Ba2 Pt6 Si1 [#12]
functional: PET-OMat-S (machine-learned potential)
lowest ω_opt(Γ) (< 0 if imaginary): 50.92 cm-1

rock salt strontium oxide [#225]
functional: AM05
remark: doubtful
C12: 47.85 GPa
Poisson's ratio νH in the Hill approximation: 0.234
speed of sound (longitudinal, polycrystalline): 5.738 km/s
measured: C12 45 GPa (NaCl type, single crystal, 298 K), Poisson's ratio 0.21, longitudinal speed of sound 5.771 km/s (rock salt, single crystal, 298 K, Hill average from single-crystal constants, ultrasonic pulse)

ordered Sr1.5Ca1.5Si5 [#5]
functional: PET-OMat-S (machine-learned potential)
bulk modulus K: 44 GPa

In1 Li1 Si1 [#216]
functional: optB88-vdW
bulk modulus K: 48 GPa

silver pyrosilicate (Ag6Si2O7) [#13]
functional: DFT (PBEsol)
atomic volume: 13.1 A^3/atom
measured: volume 13.57 Å³/atom (diffraction)

Cu4 Ti1 Y1 Zr6 [#107]
functional: HSEsol
theoretical band gap: 0.00 eV

Bi1 Pb2 Sb1 Te5 [#1], at the lattice parameters of Sn2BiSbTe5
functional: HSE06 hybrid DFT
theoretical band gap: 0.52 eV

AgBC4PN3 [R3m]
functional: vdW-DF3-opt1
electron effective mass: 3.32 mₑ